Computed values

According to r2SCAN, BeSiBN3 (Cc, no. 9) has a net spin moment of 0.00 μ_B/atom. According to r2SCAN+U, Li4MnF8 (P2, no. 3) has a formation energy from the elements of -2.92 eV per atom. According to r2SCAN+U, Be2VF7 (Imma, no. 74) (remark: the magnetic order is undecided) has a largest site-resolved magnetic moment of 1.55 Bohr magnetons, a saturation magnetisation μ_0M_s of 0.10 T and a FM stabilisation energy against the most favourable competing order of 0.0 meV per magnetic atom. At the r2SCAN level, CoAlSi (Pnma) shows a bulk modulus B of 162 GPa. According to r2SCAN+D4, P4S3Br2 (R3m, no. 160) has a formation energy from the elements of -0.16 eV per atom. At the r2SCAN+rVV10 level, BaCu2GeS4 (I222, no. 23) shows a net spin moment of 0.00 μ_B/atom. According to r2SCAN+D4, bismuth(V) fluoride (Immm, no. 71) has a computed lowest direct bandgap of 2.87 eV. At the PBE level, Ti4Ni5Sb5 (I-4, no. 82) shows a formation energy from the elements of -0.56 eV per atom. At the r2SCAN level, diprotactinium pentoxide (Pbam, no. 55) shows a V/N of 16.6 Å^3/atom. At the r2SCAN+rVV10 level, WBe2C2 (P63/mmc, no. 194) shows a theoretical density of 9.29 g/cm3, a decomposition energy (negative if stable) of 14 meV/atom, a crystal binding energy relative to isolated atoms of 6.57 eV per atom and a DOS at the Fermi level of 0.06 per eV per atom. At the HSE06+D3 level, Cs4BiBr3 (Imma) shows a theoretical density of 5.13 g/cm3 and a decomposition energy (negative if stable) of 19 meV/atom. According to r2SCAN+U+rVV10, TlVCl3 (Pnma, no. 62) has a net spin moment of 0.00 μ_B/atom. According to r2SCAN+rVV10, Al3BO6 (Pnma, no. 62) has a theoretical density of 3.79 g/cm3, a decomposition energy (negative if stable) of 4 meV/atom and a crystal binding energy relative to isolated atoms of 6.65 eV per atom. According to PBE, SrMg2As2 (P-3m1) has a theoretical density of 3.74 g/cm3, a decomposition energy (negative if stable) of -127 meV/atom and a crystal binding energy relative to isolated atoms of 3.08 eV per atom. At the HSE06 level, Cs3ReO5 (Cmcm) shows a computed lowest direct bandgap of 4.12 eV. At the HSE06 level, BaFe2Se4 (I4/m) shows a formation energy from the elements of -1.04 eV per atom. According to HSE06, Cs2VO3 (Cmcm, no. 63) has a HSE06 band gap of 3.35 eV. At the r2SCAN+U level, InCr(BO3)2 (R-3) (remark: the magnetic order is undecided) shows a largest site-resolved magnetic moment of 2.48 Bohr magnetons, a saturation magnetisation μ_0M_s of 0.37 T and a FM stabilisation energy against the most favourable competing order of 0.0 meV per magnetic atom. At the r2SCAN level, KGdTe2 (R-3m, no. 166) shows a V/N of 36.3 Å^3/atom. Measurements on KGdTe2 (R-3m) find a volume of 35.66 Å³/atom (diffraction). At the r2SCAN level, CsLi2FeF6 (Immm, no. 71) shows a formation energy from the elements of -2.92 eV per atom. At the PBE+U level, CoFeAlO4 (Imma, no. 74) shows a theoretical density of 4.69 g/cm3. According to r2SCAN, Ba3Ga4Si2 (P-62m, no. 189) has a V/N of 27.5 Å^3/atom. According to r2SCAN+U+rVV10, BaMn2O4 (Pbcm) has a formation energy from the elements of -2.33 eV per atom. According to r2SCAN+U, Cr3TiV2O12 (P1, no. 1) has a V/N of 10.0 Å^3/atom.